Computed values

compound  space group  case  theory  remark  result  measured
SnGeO2  Cm  -  TASK  -  calculated minimum direct band gap 2.884 eV  -
CdZnSSe  P3m1  -  DFT (PBE)  -  electron effective mass 0.11 m₀  -
PbTi2SnSe6  P4/mmm  -  DFT (PBE)  doubtful  near-Fermi-level density of states (DOS, window half-width ≈ 0.2 eV) 0.449 states/eV per atom  -
ErCoO3  Pnma  -  PBE+U  -  length of lattice vector a 5.458 Å; b-axis lattice constant 7.366 Å; c lattice constant 5.121 Å  a = 5.419, b = 7.352, c = 5.121 Å (diffraction, on the paper's own axes)
KAu3O2  P-3m1  -  MACE-MPA-0 (machine-learned potential)  doubtful: it relaxed to a cell whose proportions differ from the given one's by over 8%  C11 18.58 GPa; C12 10.36 GPa; C13 4.23 GPa; C33 16.35 GPa; C44 0.09 GPa  -
Hf3TiO8  Immm  -  DFT-LDA  -  length of lattice vector a 6.215 Å; b-axis lattice constant 6.651 Å; c lattice constant 6.654 Å; density 8.589 g cm⁻³; mean nearest-neighbour (NN) spacing 1.987 Å  -
SbFeO3  R3c  +1% biaxial strain in the (0001) plane  DFT (PBEsol)  -  largest local magnetic moment (spin contribution) 3.461 Bohr magnetons; strain energy 1.763 meV atom⁻¹; mean biaxial stress (tension positive) 2.360 GPa  -
Ge4Si  Imma  -3% biaxial strain in the (010) plane  DFT (PBE)  -  calculated bandgap energy 0.00 eV  unstrained Ge0.8Si0.2 (diamond, random alloy, Fd-3m): band gap = 0.85 eV (300 K)
Fe3BP  Cmcm  -  DFT (PBE)  -  largest local magnetic moment (spin contribution) 1.470 Bohr magnetons  -
FePtNi6  Fm-3m  -3% uniaxial strain along [111]  DFT (PBEsol)  -  V/N 11.0 Å³ per atom  -
ZrTaGe2  Pmm2  on the lattice of TiTaGe2  DFT (PBE)  -  near-Fermi-level density of states (DOS, window half-width ≈ 0.2 eV) 0.447 states/eV per atom; Fermi-surface average of vF 5.883 10⁵ m/s  -
LuGe2  Cmmm  +2% biaxial strain in the (100) plane, other dimensions held  r2SCAN meta-GGA  -  mean nearest-neighbour (NN) spacing 2.757 Å; minimum first-shell distance around Ge 2.526 Å; longest center-to-vertex distance in the Ge coordination polyhedron 3.015 Å  -
ordered Sn0.125Si0.875  P3m1  +2% biaxial strain in the (0001) plane  PET-MAD-S 1.6 (machine-learned potential)  -  V/N 22.5 Å³ per atom  -
In3AuSn  Cm  -3% uniaxial strain along [010]  MACE-MPA-0 (machine-learned potential)  doubtful: it relaxed to a cell whose proportions differ from the given one's by over 8%  strain energy 0.692 meV atom⁻¹; stress along the uniaxial loading direction (positive for tension) -0.269 GPa  -
PtPdSi2  Pmn21  at 12 GPa  LAK  -  calculated bandgap energy 0.00 eV  -
PrCuO2  R-3m  +2% uniaxial strain along [1-100]  DFT (PBE)  -  V/N 17.5 Å³ per atom  unstrained PrCuO2 (R-3m): volume = 17.34 Å³/atom (diffraction)